Calculated properties

Pb2SSe (space group R-3m, no. 166), +4.5% shear, axes [1-100] and [0001]
functional: RPBE
remark: without LO-TO splitting
highest Γ-point phonon frequency: 190 cm^-1

wurtzite CuH
functional: vdW-DF
remark: without LO-TO splitting
highest Γ-point phonon frequency: 1073 cm^-1

Ta2O5 (space group Cmmm), +2% uniaxial strain along [010], other dimensions held
functional: DFT (LDA)
remark: without LO-TO splitting
highest Γ-point phonon frequency: 841 cm^-1

B2 NiAl (space group Pm-3m, no. 221), -0.8% biaxial strain parallel to (111)
functional: DFT-PBE
remark: without LO-TO splitting
highest Γ-point phonon frequency: 308 cm^-1

half-Heusler MgCuSb, biaxially strained by +1.5% in the (001) plane, cell otherwise fixed
functional: DFT-PBEsol
remark: without LO-TO splitting
highest Γ-point phonon frequency: 211 cm^-1

Cs2VPbBr6 (space group Fm-3m)
functional: revPBE
remark: without LO-TO splitting
highest Γ-point phonon frequency: 173 cm^-1

Nb6CoCu (space group Pm-3, no. 200)
functional: MACE-MPA-0 (machine-learned potential)
remark: without LO-TO splitting
highest Γ-point phonon frequency: 251 cm^-1

BaSrTi2O6 (space group Pmm2, no. 25)
functional: DFT-PBEsol
remark: without LO-TO splitting
highest Γ-point phonon frequency: 762 cm^-1

antifluorite Mg2Sn (space group Fm-3m, no. 225)
functional: optB88-vdW
remark: without LO-TO splitting
highest Γ-point phonon frequency: 225 cm^-1
experiment: highest zone-centre phonon = 221 cm⁻¹ (antifluorite, ceramic, 300 K, Raman spectroscopy)

PdPtTe2 (space group P-3m1)
functional: SevenNet-0 (machine-learned potential)
remark: without LO-TO splitting
highest Γ-point phonon frequency: 105 cm^-1

AlTaO4 (space group I-4m2, no. 119)
functional: DFT-PBE
remark: without LO-TO splitting
highest Γ-point phonon frequency: 710 cm^-1

Ta3VC2 (space group P63/mmc, no. 194)
functional: MACE-MPA-0 (machine-learned potential)
remark: without LO-TO splitting
highest Γ-point phonon frequency: 647 cm^-1